triclinic C<sub>6</sub>H<sub>16</sub>O<sub>14</sub> [P-1, #2], (001)-plane biaxial strain: -1.5%; r2SCAN+D3(BJ); mean atomic volume 7.1 Å3/atom; vs lab value: unstrained C6H16O14 (P-1): volume = 7.50 Å³/atom (295 K, diffraction)
Pb2Bi2S5 [P-3m1], P-3m1 order with 0% unlike pairs; PET-OMAD-S (machine-learned potential) (remark: doubtful: it includes the strain energy of another functional's geometry); enthalpy of formation -0.32 eV per atom